First-principles data

| formula | symmetry | system | functional | remark | result | expt. |
|---|---|---|---|---|---|---|
| PtAl4Pb | P4/mmm | - | DFT-r2SCAN | - | near-Fermi-level density of states (DOS, window half-width ≈ 0.2 eV) 0.231 states/eV per atom | - |
| Pb3Te4 | #12 | - | DFT-PBEsol | - | calculated density 7.840 g/cm^3; average nearest-neighbor distance 3.021 Å; a 7.946 Å; cell parameter along the b axis 4.538 Å; lattice constant c 13.34 Å; conventional unit cell angle β 94.32 ° | - |
| HfTa3Nb3C7 | R3m | at 5 GPa | SevenNet-0 (machine-learned potential) | - | average volume per atom 11.3 A^3/atom | - |
| C4H8N2OS | #14 | pressure: 2 GPa | rVV10 | without LO-TO splitting | ω_max(Γ) 3413 cm^-1 | - |
| Pb4Sn2S3Se3 | Cm | -1.5% biaxial strain in the (100) plane | optB88-vdW | - | average volume per atom 28.7 A^3/atom | - |
| NaMnPO5 | P-1 | - | DFT-r2SCAN | doubtful | electron band mass 2.30 m₀ | - |
| CdPt5Si | #123 | - | PET-OMat-S (machine-learned potential) | - | K0 186 GPa | - |
| MnGe2 | #140 | - | DFT-PBEsol | - | near-Fermi-level density of states (DOS, window half-width ≈ 0.4 eV) 0.669 states/eV per atom; spin polarization ratio near the Fermi energy 7.42 %; max. atomic spin moment ms 1.517 μ_B; MCA energy (positive for easy-axis anisotropy) -0.031 meV per atom; MAE density (easy axis if positive) -0.352 MJ/m³; orbital moment of the most magnetic element 0.021 μ_B | - |
| Fe3Pt2Pd3 | #166 | keeping the Co3Pt2Fe3 lattice | DFT-r2SCAN | - | magnetic moment 1.37 μ_B/atom | - |
| Al4BAs5 | I-4m2 | - | DFT-HSE06 | - | electron band mass 0.37 m₀ | - |
| Cu3TlSe2 | #12 | -1.5% (001) biaxial strain | PET-MAD-S 1.6 (machine-learned potential) | - | average volume per atom 19.4 A^3/atom | - |
| GaAu2Mg | #194 | +1.5% biaxial (11-20) strain at constant perpendicular cell length | DFT-r2SCAN | - | near-Fermi-level density of states (DOS, window half-width ≈ 0.2 eV) 0.210 states/eV per atom; elastic strain energy 5.486 meV per atom; half-trace of the in-plane stress tensor (compression negative) 3.166 GPa | - |
| Sr3Fe2O4Cl2 | I4/mmm | - | PBEsol+SOC | - | near-Fermi-level density of states (DOS, window half-width ≈ 0.4 eV) 0.402 states/eV per atom; max. atomic spin moment ms 3.072 μ_B; magnitude of the largest atomic orbital magnetic moment 0.045 μ_B | ordered moment = 2.82 μB (for Fe) |
| ordered Zr0.5Ti1.5CoSi | #6 | keeping the ZrTi3Co2Ge2 lattice | DFT-r2SCAN | - | calculated electronic band gap 0.00 eV | - |
| Cd2Ca3As4 | #12 | - | SOGGA | - | formation enthalpy -0.76 eV per atom | - |
| GaYBr6 | #225 | - | revPBE0 | - | calculated electronic band gap 2.66 eV | - |